First-principles data

MS0 gives Ir3RuSe8 [R-3] a density of states within about 0.4 eV of the Fermi energy of 0.637 states/eV per atom.
HSE06 hybrid DFT gives Ta2MnPt9 [P4/mmm] a density of states within about 0.4 eV of the Fermi energy of 0.186 states/eV per atom, a DOS spin polarization near E_F of 1.42 % and a largest single-site spin moment (m_max) of 4.535 Bohr magnetons.
PBEsol+SOC predicts that H₂Mn [I4/mmm, No. 139] (pressure: 15 GPa) (remark: not the ground state) has a density of states within about 0.4 eV of the Fermi energy of 0.807 states/eV per atom and a largest single-site spin moment (m_max) of 0.000 Bohr magnetons.
In the lab, unstrained Ga5Mn2 (P4/mbm) shows an ordered moment of 1.777 μB (for Mn, neutron diffraction). HSE06 hybrid DFT gives Ga₅Mn₂ [P4/mbm, No. 127] (under biaxial strain of -3% in the (001) plane) a density of states within about 0.4 eV of the Fermi energy of 0.335 states/eV per atom, a DOS spin polarization near E_F of -14.14 % and a largest single-site spin moment (m_max) of 3.575 Bohr magnetons.
DFT (PBEsol) predicts that MoRh₈W₃ [Cm, No. 8] (Imm2 ordering) has a density of states within about 0.4 eV of the Fermi energy of 0.737 states/eV per atom and a total-energy difference E − E(ordered Cm) of 0.302 meV/atom.
vdW-DF-C09 gives NbPt₁₄Ta [P1̄, No. 2] a density of states within about 0.4 eV of the Fermi energy of 0.819 states/eV per atom.
DFT (PBEsol) gives Ni₇Pd₅Sc₂Ti₂ [I4̄2m, No. 121] (under biaxial strain of +1.5% in the (001) plane) a density of states within about 0.4 eV of the Fermi energy of 0.772 states/eV per atom, an energy difference ΔE with respect to the unstrained lattice of 4.103 meV/atom and a mean in-plane stress (negative in compression) of 3.412 GPa.
r²SCAN-L gives Pd5Si2 [C2/c] (at 8 GPa) a density of states within about 0.4 eV of the Fermi energy of 0.314 states/eV per atom.
HSE12s predicts that NbVPt14 [P-1] has a density of states within about 0.4 eV of the Fermi energy of 0.617 states/eV per atom.
When unstrained Ni2Mo3O8 (hexagonal, polar honeycomb M2Mo3O8 type, P63mc) is measured, the ordered moment is 1.47 μB (single crystal, for Ni, 2 K, single-crystal neutron diffraction). r2SCAN meta-GGA gives Ni2Mo3O8 [P63mc] (-1% biaxial strain in the (0001) plane) (remark: doubtful: this method may have relaxed the cell to another structure than the given one) a density of states within about 0.4 eV of the Fermi energy of 0.244 states/eV per atom, a DOS spin polarization near E_F of -69.28 %, a largest single-site spin moment (m_max) of 1.646 Bohr magnetons, an energy difference ΔE with respect to the unstrained lattice of 2.637 meV/atom and a mean in-plane stress (negative in compression) of -3.823 GPa.
vdW-DF-cx gives S₃SeSn₄Te₄ [Cm, No. 8] ([010]–[100] shear strain: +3.6%) a density of states within about 0.4 eV of the Fermi energy of 0.257 states/eV per atom.
DFT (PBEsol) predicts that Al₂AuCo₂FeTi₂ [P4̄m2, No. 115] (under biaxial strain of -0.75% in the (001) plane) has a density of states within about 0.4 eV of the Fermi energy of 0.538 states/eV per atom, a largest single-site spin moment (m_max) of 0.979 Bohr magnetons, an energy difference ΔE with respect to the unstrained lattice of 0.968 meV/atom and a mean in-plane stress (negative in compression) of -1.714 GPa.